half-Heusler HfNiSi(110) surface, t_film = 4.0 Å by GGA-PBEsol → surface energy 2.4 J/m²
monoclinic In4AlP3Sb2 (Cm), Sb-site Sn (next to 3 Al and 1 In), 1 out of 6 by GGA-PBEsol → substitution energy 1.0 eV
hexagonal TiPdGe(10-10) surface (P-62m), t_film = 15.1 Å by GGA-PBEsol → mean distance to the nearest neighbour 2.537 Å, distance between the film's outermost nuclei 13.87 Å, shortest distance between two atoms 2.416 Å
Sc2O3 (C2/m), (100) surface, 16.9 Å film by rigid-ion Morse (force field) → surface energy 1.7 J/m²
orthorhombic Cd5SSe4 (Imm2) by PET-OMat-S (machine-learned potential) → volume 29 Å³ per atom
tetragonal RuCuAl4 (I422), neutral H interstitial, periodic cell with 24 atoms by r²SCAN (remark: doubtful: the cells may differ in a second way, such as a distortion that only some of them made, so their differences needn't come from the stated change) → density of states within about 0.4 eV of the Fermi level 0.327 states/eV per atom
orthorhombic TiMnZnPb(110) surface (Pmm2), t_film = 7.1 Å by GGA-PBE (remark: doubtful) → net moment 0.6 μB per atom
tetragonal CaIn2Si2 (P4mm), In-site Pb (site 1 of 2), Pb doping level: 25% by DFT-LDA → density of states within about 0.4 eV of the Fermi level 0.227 states/eV per atom
monoclinic CoCu(100) surface (C2/m), t_film = 16.2 Å by AM05 → work function 4.8 eV
monoclinic RuNiGe2 (P21) by GGA-PBEsol (remark: doubtful) → density of states within about 0.2 eV of the Fermi level 0.193 states/eV per atom
orthorhombic HfGeO4 (hafnium germanate) (Cmmm), (100) surface, t_film = 6.6 Å by GGA-PBE → electron affinity 6.4 eV
Ga5AsSb4 (Imm2), (100) surface, 6.5 Å film by GGA-PBE → ionization potential 4.7 eV
rhombohedral Pb2SSe(11-20) surface (R-3m), t_film = 8.6 Å by HSE06@PBE → electron affinity 3.2 eV
α-Sr2VO4(001) surface (I4/mmm), t_film = 6.3 Å by GGA-PBEsol → surface energy 0.7 J/m²
α-PbO2-type tin(IV) oxide, Sn-site In, 1 out of 8 by BLYP → calculated widest gap near the Fermi level 1.050 eV, calculated gap between filled and empty levels 0.000 eV [experiment: SnO2 (Pbcn): band gap 3.74 eV (film, optical transmission)]
rhombohedral Pt2Cu3(10-11) surface (R-3m), t_film = 9.2 Å by GGA-PBE (remark: doubtful: it includes the strain energy of another functional's geometry) → surface energy 2.0 J/m²
trigonal NbSSe (P-3m1) by rev-vdW-DF2 → lattice constant a 3.388 Å, lattice constant c 12.24 Å
rutile VO2 (P42/mnm), (001) surface, 5.6 Å film by GGA-PBEsol → work function 4.8 eV [experiment: VO2 (P21/c): work function 4.81 eV]
CSi3 (Cm) by DFT-LDA → volume 15 Å³ per atom
rhombohedral MgZnSe2(11-20) surface (R3m), t_film = 4.1 Å by GGA-PBE → ionization potential 6.1 eV
elpasolite-type Cs2AgInF6 by HSE06@PBE → calculated smallest direct gap 4.026 eV
C49 titanium disilicide(001) surface (Cmcm), t_film = 7.1 Å by GGA-PBEsol → surface energy 1.9 J/m²
monoclinic TiMoGeSi3 (C2) by PET-OMat-S (machine-learned potential) → shear modulus (Hill average) 116.5 GPa, Young's modulus (Hill average) 282.8 GPa
trigonal PtSTe (P3m1), Te-site Bi, 1 out of 9 by GGA-PBE → density of states within about 0.4 eV of the Fermi level 0.273 states/eV per atom